Calculated properties

Q: What does r2SCAN give for orthorhombic MnOs (Pmma)?
A: The volume per atom is 13.4 Å³ per atom.

Task: estimate the r2SCAN result for Lu2ScIr2 (R-3).
Answer: total magnetic moment per atom 0.00 Bohr magnetons per atom

Task: estimate the a test of r2SCAN's magnetic order (no splitting calculated) result for hexagonal VS (P63/mmc).
Answer: average altermagnetic spin splitting (HSE06) 0.000 eV

Task: estimate the r2SCANh result for orthorhombic Cs2TiO2S (Cmcm).
Answer: computed band-gap energy 3.67 eV

Q: What does r2SCAN give for monoclinic BPO4 (P2/c)?
A: The ΔEf is -2.45 eV per atom.

Task: estimate the PBE result for monoclinic BaLuF5 (C2/c).
Answer: volume per atom 15.1 Å³ per atom

Task: estimate the r2SCAN result for tetragonal Ag2AuIn6 (I4/mmm).
Answer: computed band-gap energy 0.00 eV

Task: estimate the r2SCAN result for tetragonal UIrCP (P4/nmm).
Answer: volume per atom 15.4 Å³ per atom

Q: What does r2SCAN give for rhombohedral Rb3Sc2CrO6 (R-3m)?
A: The ΔEf is -2.62 eV per atom.

Task: estimate the r2SCAN+rVV10 result for LiCr(CN2)2 (C2/c).
Answer: volume per atom 10.0 Å³ per atom

Q: What does PBE give for orthorhombic Yb3Pd4Ge4 (Immm)?
A: The G is 44.4 GPa and the Young modulus is 116 GPa.

Task: estimate the r2SCAN+U+rVV10 result for monoclinic NiTeO4 (P21/c).
Answer: transport spin polarization for the optimal current direction 0.0 %, largest altermagnetic band splitting 0.00 eV, average altermagnetic spin splitting 0.000 eV and altermagnetic (AM) stabilisation energy ΔE = min(E_non-AM) − min(EAM) -5.0 meV per magnetic atom

Task: estimate the DD-r2SCANH with spin-orbit coupling result for trigonal SnO2 (P-3m1).
Answer: computed band-gap energy 4.87 eV
Measurements on SnO2 (phase not stated) find a band gap of 3.6 eV (macroscopic bulk).

Q: What does r2SCAN+rVV10 give for Y2FeC4 (Ibam)?
A: The density is 5.23 g/cm³, the formation energy with respect to competing phases is 1 meV per atom, the cohesive energy per atom is 6.72 eV per atom and the density of states at the Fermi level is 0.07 per eV per atom.

Q: What does r2SCAN+U give for rhombohedral CrWCl6 (R-3)?
A: The computed smallest valence-to-conduction band separation at the same k-point is 1.31 eV.

Task: estimate the r2SCAN+rVV10 result for monoclinic LaCBr (C2/m).
Answer: volume per atom 25.2 Å³ per atom

Task: estimate the r2SCAN result for orthorhombic VO2 (Pbcn).
Answer: density 4.73 g/cm³, formation energy with respect to competing phases 8 meV per atom, cohesive energy per atom 6.08 eV per atom and density of states at the Fermi level 0.07 per eV per atom
Experiment gives VO2 (P21/c) a density of 4.65 g/cm³ (specific gravity) and a cohesive energy of 5.96 eV per atom (heats of formation).

Q: What does r2SCAN give for trigonal KTa(AsO4)2 (P-3m1)?
A: The total magnetic moment per atom is 0.00 Bohr magnetons per atom.

Q: What does r2SCAN give for IrReO6 (R-3)?
A: The volume per atom is 12.0 Å³ per atom.

Task: estimate the r2SCAN result for LaAcAl2O6 (I4/mmm).
Answer: density 7.65 g/cm³, formation energy with respect to competing phases 5 meV per atom and cohesive energy per atom 6.77 eV per atom

Task: estimate the r2SCAN result for rhombohedral Ti2Nb7Cu (R-3m).
Answer: density 7.86 g/cm³, formation energy with respect to competing phases 66 meV per atom, cohesive energy per atom 5.80 eV per atom and density of states at the Fermi level 0.99 per eV per atom

Q: What does r2SCAN give for orthorhombic Ba3Al2Ge3 (Cmcm)?
A: The density is 4.44 g/cm³, the cohesive energy per atom is 3.68 eV per atom and the density of states at the Fermi level is 0.20 per eV per atom.

Task: estimate the an optimally tuned hybrid with spin-orbit coupling result for rhombohedral RbLiCd3S4 (R3m).
Answer: computed band-gap energy 3.28 eV

Q: What does DD-r2SCANH give for hexagonal CaCl2 (P-62m)?
A: The computed band-gap energy is 7.45 eV.
In experiments on CaCl2 (Pnnm), the band gap is 10.5 eV (single crystal, XPS and quantum yield).

Q: What does r2SCAN give for cubic FeCoP (F-43m)?
A: The maximum local moment m_max is 1.73 μ_B, the saturation magnetic polarisation Js is 0.00 T, the abs(P(EF)) is 0.0 % and the energy by which FM order is favored over the best competing order is -14.2 meV per magnetic atom.

Q: What does r2SCAN give for monoclinic Y2PtSn (P21/m)?
A: The density is 8.13 g/cm³, the formation energy with respect to competing phases is -2 meV per atom, the cohesive energy per atom is 5.42 eV per atom and the density of states at the Fermi level is 0.25 per eV per atom.

Q: What does r2SCAN give for hexagonal Ba5Rh5Sn (P-6m2)?
A: The maximum local moment m_max is 0.47 μ_B, the saturation magnetic polarisation Js is 0.10 T, the abs(P(EF)) is 77 % and the energy by which FM order is favored over the best competing order is 0.0 meV per magnetic atom.

Task: estimate the r2SCAN result for LuMoO4(OH) (P21/c).
Answer: volume per atom 11.9 Å³ per atom

Task: estimate the r2SCAN result for monoclinic RbCr3S5 (C2/m).
Answer: ΔEf -1.18 eV per atom

Q: What does r2SCAN give for VRuP2 (P-3m1) (no spin)?
A: The ΔEf is -0.63 eV per atom.

Task: estimate the r2SCAN result for monoclinic Ca2RuTcO6 (P21/c).
Answer: ΔEf -2.25 eV per atom

Task: estimate the r2SCAN+U result for LiMnVF6 (P321).
Answer: volume per atom 11.3 Å³ per atom
Experimentally, LiMnVF6 (P321) has a volume of 11.32 Å³/atom (293 K, diffraction).